NbPt$_{2}$Ta in C2/m by r2SCAN -> average volume per atom 16.2 Å3/atom
MoSnW in I4/mmm, -0.5% isotropic strain within the (001) plane by r2SCAN -> lowest zone-center optical phonon frequency (negative if imaginary) 66.63 cm-1
Bi$_{2}$O$_{2}$Sr$_{5}$ in P4/mmm by r2SCAN -> E$_{form}$ -1.94 eV atom⁻¹
Ge$_{8}$Si$_{3}$Sn in Pmm2 by r2SCAN -> hole effective mass (harmonic mean over directions) 0.102 mₑ
SrCaMo2O8 in I-4 by LDA -> B$_{0}$ 88 GPa
GeHg$_{2}$Te$_{4}$ in I$\bar{4}$, [001], [100] shear strain component = +2.25% by HSE06 (remark: without LO-TO splitting) -> highest-frequency Γ mode without LO–TO splitting 238 cm-1
stannite Cu2CdSnSe4 in I-42m, -2.4% biaxial strain in the (100) plane by CHGNet 0.3.0 (machine-learned potential) -> average volume per atom 25.2 Å3/atom [measured: unstrained Cu2CdSnSe4 (I-42m): volume 24.26 Å³/atom (diffraction)]
AsBiGa$_{2}$ in I$\bar{4}$2d by PBEsol -> isotropic shear modulus μ (Hill approximation) 30.17 GPa, Hill Young's modulus E$_{H}$ 76.11 GPa, stiffness matrix element C11 81.50 GPa, stiffness matrix element C12 38.37 GPa, stiffness matrix element C13 39.58 GPa, stiffness matrix element C33 80.02 GPa
Cs3LaSc2S6 in Cm by PBEsol (remark: doubtful) -> effective mass of electrons 0.67 mₑ
Pt2Cu in I4/mmm by HSE06 -> average volume per atom 14.1 Å3/atom
As$_{3}$BGa$_{2}$ in Imm2, lattice parameters set to Ga$_{2}$BP$_{3}$ values by HISS -> computed bandgap energy 1.39 eV
HgSn$_{8}$Zn$_{3}$ in Pm$\bar{3}$m by r2SCAN -> E$_{form}$ 0.17 eV atom⁻¹
LaRhSc in P4/nmm by rSCAN -> density of states N(E) averaged over approximately E$_{F}$ ± 0.2 eV 1.154 states/eV per atom
Heusler Co$_{2}$MnTi in Fm$\bar{3}$m by PET-OMat-S (machine-learned potential) (remark: without LO-TO splitting) -> highest-frequency Γ mode without LO–TO splitting 253 cm-1
Au$_{2}$PdTi in Pmmn by MACE-MPA-0 (machine-learned potential) (remark: without LO-TO splitting) -> highest-frequency Γ mode without LO–TO splitting 198 cm-1
Na2Tl3Br5 in C2/m by PBEsol -> average volume per atom 31.5 Å3/atom
NaLaScNbO6 in R3 by r2SCAN -> effective mass of electrons 2.33 mₑ
Ag$_{2}$PbS$_{4}$Zn in I$\bar{4}$ by PBEsol -> average volume per atom 23.0 Å3/atom
La$_{2}$O$_{6}$PbSn in R3 by PBEsol -> ε$_{s}$ 22.3
Cr$_{4}$TaTi in F$\bar{4}$3m, -1% isotropic strain within the (110) plane by HSE03+SOC -> density of states N(E) averaged over approximately E$_{F}$ ± 0.2 eV 0.443 states/eV per atom, total energy per atom referenced to zero strain 2.957 meV per atom, ⟨σ$_{∥}$⟩ (tension positive) -3.790 GPa
Co$_{3}$Ga$_{4}$V in P4/mmm by PBEsol -> density of states N(E) averaged over approximately E$_{F}$ ± 0.2 eV 0.588 states/eV per atom, isotropic shear modulus μ (Hill approximation) 82.27 GPa, Hill Young's modulus E$_{H}$ 215.5 GPa, stiffness matrix element C11 276.7 GPa, stiffness matrix element C12 133.6 GPa, stiffness matrix element C13 163.1 GPa
ditin trisulfide (Sn$_{2}$S$_{3}$) in C2/m by rVV10 (remark: doubtful: it relaxed to a cell whose proportions differ from the given one's by over 8%; without LO-TO splitting) -> highest-frequency Γ mode without LO–TO splitting 267 cm-1
AsIr$_{2}$O$_{8}$P in Imm2 by rMS-RPBEl -> density of states N(E) averaged over approximately E$_{F}$ ± 0.4 eV 0.319 states/eV per atom, spin polarisation near the Fermi level -5.99 %, largest on-site spin moment 0.084 μB
TaNb2Mo3 in Amm2 by PET-MAD-S 1.6 (machine-learned potential) -> B$_{0}$ 155 GPa
CGe$_{3}$ in R$\bar{3}$m, lattice parameters set to Si$_{3}$C values by r2SCAN -> density of states N(E) averaged over approximately E$_{F}$ ± 0.2 eV 0.148 states/eV per atom
rubidium cadmium trichloride (RbCdCl$_{3}$) in P6$_{3}$/mmc, -0.75% isotropic strain within the (10$\bar{1}$0) plane by HSE06 (remark: without LO-TO splitting) -> highest-frequency Γ mode without LO–TO splitting 253 cm-1
AlPt$_{2}$Si$_{2}$ in C2/m by HSE12 (remark: without LO-TO splitting) -> highest-frequency Γ mode without LO–TO splitting 482 cm-1
AlCOSc in P6$_{3}$mc by HSE06 -> computed minimum vertical band gap 3.451 eV
Al$_{3}$As$_{6}$Ga$_{2}$Sb in P3m1 by r2SCAN -> E$_{form}$ -0.36 eV atom⁻¹
GaIn4AsN4 in Cm by PET-OMat-S (machine-learned potential) -> E$_{form}$ 0.01 eV atom⁻¹
tetragonal strontium acetylide in I4/mmm, -2.4% isotropic strain within the (110) plane by PBEsol0 -> computed minimum vertical band gap 4.357 eV
CGe$_{4}$Pb in I$\bar{4}$m2, at 3 GPa by PBEsol+D3 -> density of states N(E) averaged over approximately E$_{F}$ ± 0.2 eV 0.292 states/eV per atom